DFT results

- K2PdO2 (Cmc2_1), Ba substitutional on K (18-fold site), 1 in 12: HSE12 theoretical widest gap in the density of states around E_F 1.794 eV, theoretical gap between the highest occupied and lowest unoccupied levels 1.179 eV, cell spin magnetic moment 1 Bohr magnetons, largest single-site spin moment (m_max) 0.416 Bohr magnetons
- ordered Rb0.5Li0.5Cl (Cmcm): evGW@r2SCAN theoretical widest gap in the density of states around E_F 8.695 eV, theoretical gap between the highest occupied and lowest unoccupied levels 8.695 eV
- MgC2 (P4_2/mnm), Se substitutional on Mg, 1 in 16: DFT (PBEsol) theoretical widest gap in the density of states around E_F 1.323 eV, theoretical gap between the highest occupied and lowest unoccupied levels 1.323 eV
- CsRb3Cu2As2 (Pm): HSE06 hybrid DFT theoretical widest gap in the density of states around E_F 1.528 eV, theoretical gap between the highest occupied and lowest unoccupied levels 1.528 eV
- SrAg2SiSSe3 (P1), neutral Se vacancy (site 3 of 3), 32-atom cell: MN15 theoretical widest gap in the density of states around E_F 3.251 eV, theoretical gap between the highest occupied and lowest unoccupied levels 3.251 eV
- rutile GeO2 (P42/mnm): HSE06 hybrid DFT theoretical widest gap in the density of states around E_F 3.821 eV, theoretical gap between the highest occupied and lowest unoccupied levels 3.821 eV [measured: band gap 4.68 eV (rutile, 10 K, optical absorption)]
- NaBiHf2O6 (C2/m), neutral O-site vacancy (3-fold site), 30-atom cell: DD-r2SCANH theoretical widest gap in the density of states around E_F 3.412 eV, theoretical gap between the highest occupied and lowest unoccupied levels 3.412 eV
- 4H-SiC, Ag substitutional on Si (site 1 of 2), 6.25% Ag: HSE06 hybrid DFT (remark: doubtful: the moment doesn't fit the electron count, so bands are partly filled on this k-mesh) theoretical widest gap in the density of states around E_F 0.966 eV, theoretical gap between the highest occupied and lowest unoccupied levels 0.000 eV, cell spin magnetic moment 1.111 Bohr magnetons, largest single-site spin moment (m_max) 0.208 Bohr magnetons [measured: undoped SiC (4H, P63mc): band gap 3.25 eV (298 K)]